DFT results

When B4P3N [P-43m] is calculated with GFN1-xTB (tight binding), the V/N is 10.3 Å3/atom.
We ran PBE on GeSc2S4 [I-4m2] and found that its formation energy is -1.34 eV/atom.
When Zr2WMoN4 [Cm] is calculated with PET-OMAD-S (machine-learned potential), the formation energy is -1.04 eV/atom.
When ordered AlP0.875As0.125 [Pmm2] is calculated with PBEsol (remark: doubtful), the electron effective mass is 0.31 m₀.
Experimentally, unstrained SnS2 (P-3m1) has a static permittivity of 6.2 (along c, infrared reflectivity). We ran PBE+D3(BJ) on berndtite (stannic sulfide) [P-3m1] (under uniaxial strain of -3.6% in the [1-100] direction, other dimensions fixed) and found that its ε(0) is 15.1.
We ran MACE-MPA-0 (machine-learned potential) on CaLu2ZrCu4 [R-3m] (ε_[0001] = +0.75%, uniaxial) and found that its strain-induced change in total energy is 0.244 meV per atom and its stress along the uniaxial loading direction (positive for tension) is 0.532 GPa.
When ordered Si0.5Ge2.5N4 [I-4] ((001)-plane biaxial strain: +0.75%) is calculated with PBEsol, the strain-induced change in total energy is 0.796 meV per atom and the mean in-plane stress (negative in compression) is 1.893 GPa.
When La2CoCuSb4 [P-4m2] is calculated with revPBE (remark: doubtful), the V/N is 25.8 Å3/atom.
When GeTiN2 [R-3m] (at a pressure of 15 GPa) is calculated with PBEsol, the V/N is 9.1 Å3/atom.
Experiment gives unstrained Ga0.5In0.5Sb (alloy, F-43m) a band gap of 0.34 eV. When ordered Ga0.5In0.5Sb [P3m1] ((0001)-plane biaxial strain: +1%) is calculated with LDA, the calculated bandgap energy is 0.00 eV.
We ran PET-OMat-S (machine-learned potential) on ordered Zr0.125Ti0.875N [C2/m] ((001)-plane biaxial strain: -0.5%) and found that its strain-induced change in total energy is 0.740 meV per atom and its mean in-plane stress (negative in compression) is -2.364 GPa.
When Ca4CBr4 [I4/mmm] is calculated with PBEsol, the formation energy is -1.38 eV/atom.
When Pb3HfZrTiO9 [P3m1] (+1% biaxial strain in the (0001) plane) is calculated with PBEsol, the directionally averaged hole effective mass (harmonic mean) is 0.689 m₀, the strain-induced change in total energy is 2.197 meV per atom and the mean in-plane stress (negative in compression) is 2.829 GPa.
When NbMo [R-3m] is calculated with PBEsol, the V/N is 16.7 Å3/atom.
We ran LDA on TiAlO3 [R3c] (lattice fixed to that of AlInO3) and found that its D(E) averaged from about 0.2 eV below to about 0.2 eV above E_F is 0.553 states/eV per atom, its near-E_F spin polarization is 98.26 % and its largest on-site spin moment is 0.691 μB.
We ran PBEsol on TiSi3O8 [R-3m] and found that its directionally averaged hole effective mass (harmonic mean) is 1.473 m₀.
We ran PBEsol on InGaAsSb [Pmm2] ((010)-plane biaxial strain: +1.5%) and found that its strain-induced change in total energy is 4.016 meV per atom and its mean in-plane stress (negative in compression) is 1.534 GPa.
We ran PBEsol on MgZn3O4 [Amm2] (-2.4% biaxial strain in the (010) plane) and found that its directionally averaged hole effective mass (harmonic mean) is 0.619 m₀, its strain-induced change in total energy is 9.678 meV per atom and its mean in-plane stress (negative in compression) is -5.155 GPa.
When ZrN [Fm-3m] (on the lattice of NbN) is calculated with TPSS, the D(E) averaged from about 0.2 eV below to about 0.2 eV above E_F is 0.292 states/eV per atom.
When SbVAs2F2 [P-6m2] is calculated with rev-vdW-DF2, the D(E) averaged from about 0.2 eV below to about 0.2 eV above E_F is 0.544 states/eV per atom.
When HgZnSSe [Pmm2] is calculated with PBE, the density is 6.232 g/cm³, the average nearest-neighbour interatomic distance is 2.470 Å, the lattice parameter along the a axis is 4.089 Å, the lattice constant b is 4.142 Å, the c-axis length is 5.932 Å and the average Hg-site bond length (4 nearest neighbors) is 2.639 Å.
We ran SCAN on Sn4C3Ge [P3m1] (at 2 GPa) and found that its D(E) averaged from about 0.2 eV below to about 0.2 eV above E_F is 0.229 states/eV per atom.
When Sc2Ge2Te5 [P-3m1] (under uniaxial strain of +2.4% in the [11-20] direction, other dimensions fixed) is calculated with HSEsol, the calculated lowest direct bandgap is 1.052 eV.
We ran LDA on hcp Ni [P63/mmc] (remark: doubtful) and found that its DOS at the Fermi level is 2.027 states/eV per atom.
In the lab, CsCl (Pm-3m) shows a static permittivity of 7.2 (table mostly at 300 K). When B1 caesium chloride is calculated with PBE+D3(BJ), the ε(0) is 5.8.
When ordered Au2S0.5Se0.5 [Amm2] is calculated with PBE, the calculated bandgap energy is 0.16 eV.
As measured, Zr (Im-3m) has a volume of 23.72 Å³/atom (diffraction). We ran PBEsol on ω-zirconium and found that its V/N is 22.1 Å3/atom.
When cubic caesium lead chloride [Pm-3m] (+1.6% biaxial (001) strain at constant perpendicular cell length) is calculated with HSE06@PBE, the calculated lowest direct bandgap is 2.886 eV.
We ran PET-OMAD-S (machine-learned potential) on WVSi4 [Cmmm] and found that its B_0 is 196 GPa.
When silicon(IV) selenide [I-42d] is calculated with MACE-MPA-0 (machine-learned potential), the min. optical phonon freq. at Γ (imag. as negative) is 58.98 cm⁻¹.
When a 2D sheet of MoSTe is calculated with PBEsol (remark: doubtful), the E_vac − E_CBM is 3.35 eV.
As measured, GaTe0.5Se0.5 (alloy, monoclinic, C2/m) has a band gap of 1.8 eV (nanostructure, photoluminescence). We ran PBE+D3(BJ) on Ga2TeSe [P-3m1] (+1.5% uniaxial strain along [1-100], other dimensions held) and found that its calculated lowest direct bandgap is 0.303 eV.